PET-OMAD-S (machine-learned potential) gives As1 Ga3 N1 P1 [Imm2, No. 44] a bulk modulus B0 of 94 GPa. PET-OMAD-S (machine-learned potential) gives Al1 Bi4 In3 [R3m, No. 160] a bulk modulus B0 of 36 GPa. WC gives Au1 Cu1 Ga2 Te4 [I-42m, No. 121] a bulk modulus B0 of 56 GPa. vdW-DF2 gives Rh2 Sc1 Si2 [I4/mmm, No. 139] a bulk modulus B0 of 136 GPa. MACE-MPA-0 (machine-learned potential) predicts that C2 Se1 Sn1 Ti4 [P-6m2, No. 187] has a bulk modulus B0 of 163 GPa. As measured, InPO4 (Cmcm) has a bulk modulus of 97 GPa (powder, synchrotron XRD in a diamond anvil cell). r2SCAN gives InPO4 [I41/amd] a bulk modulus B0 of 163 GPa. PBEsol gives Ga1 Pt7 [Fm-3m, No. 225] a bulk modulus B0 of 268 GPa. SevenNet-l3i5 (machine-learned potential) gives LaMo2Si2N [I4/mmm] (remark: doubtful: the cell is unstable against strain in DFT) a bulk modulus B0 of 179 GPa.